Computed values

compound; symmetry; system; method; remark; result; lab value
L1₂-ordered Pt3Ag; -; +1.5% uniaxial strain along [111]; hybrid DFT (HSE06); -; calculated band gap 0.0 eV; -
BiSbSTe2; Cm; -; vdW-DF3-opt2; doubtful: it includes the strain energy of another functional's geometry; energy of formation 0.0 eV/atom; -
americium trichloride; P6_3/m; -; DFT-PBEsol; -; "elastic constant C44 29.57 GPa; largest spin moment on one atom 5.794 μB; Poisson's ratio (Hill average) 0.270; longitudinal speed of sound in a polycrystal 3.312 km/s; transverse speed of sound in a polycrystal 1.859 km/s; elastic Debye temperature 213.5 K"; -
TaNb2CN2; P-3m1; -; MACE-MPA-0 (machine-learned potential); -; "elastic constant C44 133.2 GPa; Poisson's ratio (Hill average) 0.382; longitudinal speed of sound in a polycrystal 6.674 km/s; transverse speed of sound in a polycrystal 2.921 km/s; elastic Debye temperature 440.0 K"; -
wolframite-type MgWO4; P2/c; +1% biaxial strain in the (001) plane, other dimensions held; GW (G0W0@r2SCAN); -; calculated smallest direct gap 5.428 eV; MgWO4 (P2/c): optical gap = 4.17 eV (at an unstated temperature, by ultraviolet–visible spectroscopy, on a sample made by solid-state reaction)
ZrTa2Al4; I4/mmm; -; DFT (r2SCAN); -; energy of formation -0.4 eV/atom; -
YCuS2; R-3m; -; hybrid DFT (HSE06); -; calculated band gap 3.1 eV; -
In7PAs4Sb2; R3m; -; DFT (LDA); doubtful: it includes the strain energy of another functional's geometry; energy of formation -0.1 eV/atom; -
TlVN2; Fd-3m; -; PET-MAD-S 1.6 (machine-learned potential); -; volume 17 Å³/atom; -
BaTaP2; R-3m; -; SCAN+rVV10; -; calculated band gap 0.0 eV; -
Ag3Te6BrCl2; P1; at 3 GPa; DFT-PBEsol; doubtful: the average over energy may be far from the value at the Fermi level itself, and can even change the other way; density of states within about 0.4 eV of the Fermi level 0.240 states/eV per atom; -
CeFeGe2; Cmcm; on the lattice of CeFeSi2; DFT (LDA); -; density of states within about 0.2 eV of the Fermi level 1.107 states/eV per atom; -
ordered InP0.5As0.5; Pm; +1.5% biaxial strain in the (100) plane, other dimensions held; hybrid DFT (HSE06); -; calculated smallest direct gap 0.678 eV; -
Sc5Sb4S; I4/mmm; -; r2SCAN+SOC; -; density of states within about 0.2 eV of the Fermi level 0.264 states/eV per atom; -
CuNi2Se4; C2/m; -; DFT (r2SCAN); -; volume 17 Å³/atom; -
La4AlSiNO8; P2_1/c; -; DFT (r2SCAN); -; lowest optical phonon at the zone centre (negative if imaginary) 67.23 cm⁻¹; -